Simulation summary

Q: What does DFT (PBEsol) give for Zn4Cu2AuPt [Pmmm] (on the lattice of CoAuCu2Zn4)?
A: The mean distance to the closest neighbouring atom is 2.560 Å and the Pt-site bond length averaged over the 12 nearest neighbours is 2.654 Å.

Q: What does DFT (PBEsol) give for Zn4S3Te [P3m1]?
A: The ΔEf is -0.65 eV/atom.

Q: What does DFT (PBEsol) give for In2CaSi2 [P4mm] (+3% biaxial strain in the (001) plane, other dimensions held)?
A: The mean distance to the closest neighbouring atom is 2.808 Å, the minimum distance from Si to its nearest neighbors is 2.717 Å and the d_max from Si to its first coordination shell is 3.264 Å.

Task: estimate the DFT (PBE) result for beta-Li2SO4 [P21/c] (-2% uniaxial strain along [010]).
Answer: lattice parameter a 8.596 Å, lattice constant b 4.908 Å, unit-cell parameter c 8.411 Å, D_calc 2.163 g/cm³, mean distance to the closest neighbouring atom 1.619 Å and minimum distance from O to its nearest neighbors 1.489 Å
As measured, Li2SO4 (P21/c) has a = 8.474 Å (diffraction, on the paper's own axes). As measured, unstrained Li2SO4 (P21/c) has a density of 2.22 g/cm³ (298 K).

Task: estimate the DFT (PBE) result for Hf2SrBaO6 [P4/mmm] (-1.6% biaxial strain in the (110) plane).
Answer: directionally averaged hole effective mass (harmonic mean) 1.163 m₀

Q: What does DFT-LDA give for Al2Se3 [R-3c] (on the lattice of Al2S3)?
A: The electron effective mass m* is 0.34 m₀.

Q: What does MACE-MPA-0 (machine-learned potential) give for Be2HgS3 [P63mc] (remark: without LO-TO splitting)?
A: The top zone-centre optical mode is 595 cm-1.

Task: estimate the DFT (PBEsol) result for Si5GeP8 [Pm].
Answer: density of states within about 0.4 eV of the Fermi energy 0.142 states/eV per atom

Q: What does DFT (PBE) give for PrBaLiTeO6 [F-43m] (remark: doubtful)?
A: The density of states within about 0.2 eV of the Fermi energy is 0.825 states/eV per atom, the spin polarization ratio near the Fermi energy is 100 % and the highest spin moment of any atom is 1.930 μB.

Task: estimate the HSE06@PBE result for Ga4Br7 [R-3m] (+1.5% biaxial strain in the (0001) plane).
Answer: computed band gap 2.80 eV

Q: What does MACE-MPA-0 (machine-learned potential) give for YLa3O6 [P3m1] (-1% uniaxial strain along [1-100])?
A: The mean atomic volume is 15.9 Å³/atom.

Task: estimate the PET-OMat-S (machine-learned potential) result for a sheet of SnNBr.
Answer: lowest ω_opt(Γ) (< 0 if imaginary) 50.19 cm-1

Q: What does hybrid DFT (HSE06) give for LaCuOTe [P4/nmm]?
A: The computed band gap is 2.35 eV.
In the lab, it shows a band gap of 2.29 eV (powder, 293 K, diffuse reflectance).

Q: What does HSE06@PBE give for HfGe5N8 [I-4]?
A: The computed direct gap Eg,dir is 2.752 eV.

Q: What does DFT (r2SCAN) give for ReWO6 [P4/mmm]?
A: The density of states within about 0.2 eV of the Fermi energy is 0.169 states/eV per atom.

Q: What does DFT (r2SCAN) give for NaLiH2 [P4/mmm] (-1% biaxial strain in the (001) plane)?
A: The directionally averaged hole effective mass (harmonic mean) is 0.718 m₀.

Q: What does DFT (PBE) give for Zn5Y [P6/mmm]?
A: The lattice parameter a is 5.312 Å, the unit-cell parameter c is 4.196 Å, the D_calc is 6.734 g/cm³ and the mean distance to the closest neighbouring atom is 2.677 Å.
In the lab, it shows a = 5.185, c = 4.382 Å (diffraction).

Task: estimate the DFT (PBEsol) result for willemite-II Si3N4 (at 8 GPa).
Answer: mean atomic volume 9.3 Å³/atom
Experiment gives Si3N4 (P63/m) at ambient pressure a volume of 10.40 Å³/atom (295 K, diffraction).

Q: What does DFT (PBE) give for HgCdSeTe [R3m]?
A: The lattice parameter a is 4.550 Å, the unit-cell parameter c is 22.26 Å, the D_calc is 6.486 g/cm³, the mean distance to the closest neighbouring atom is 2.748 Å, the minimum distance from Se to its nearest neighbors is 2.711 Å and the d_max from Se to its first coordination shell is 2.739 Å.

Task: estimate the DFT (PBE) result for Ge3Si3N8 [P-6] (+2% uniaxial strain along [0001]).
Answer: strain energy Es 5.539 meV per atom and σ (uniaxial, tension positive) 7.849 GPa

Q: What does DFT (PBE) give for InAu [P4/mmm] (started as P4/mmm)?
A: The density of states within about 0.2 eV of the Fermi energy is 0.317 states/eV per atom, the mean Fermi speed is 11.50 10⁵ m/s, the polycrystalline shear modulus in the Voigt-Reuss-Hill approximation is 7.32 GPa, the Hill Young's modulus EH is 21.21 GPa, the elastic stiffness c11 is 79.88 GPa and the elastic stiffness c12 is 62.83 GPa.

Task: estimate the DFT (PBE) result for Ta2O5 [Cmmm] (+1.6% biaxial strain in the (001) plane).
Answer: strain energy Es 12.06 meV per atom and mean in-plane stress σ∥ (positive = tensile) 8.149 GPa

Task: estimate the DFT (PBEsol) result for SnMg2 [P63/mmc] (on the lattice of Ti2Sn) (remark: doubtful).
Answer: density of states within about 0.2 eV of the Fermi energy 0.240 states/eV per atom and Drude plasma frequency for light polarized in the basal plane 5.690 eV

Task: estimate the DFT (PBE) result for AlGaIn2Sb4 [P3m1] (-3.6% biaxial strain in the (11-20) plane, other dimensions held).
Answer: density of states within about 0.2 eV of the Fermi energy 0.024 states/eV per atom and mean in-plane stress σ∥ (positive = tensile) -4.196 GPa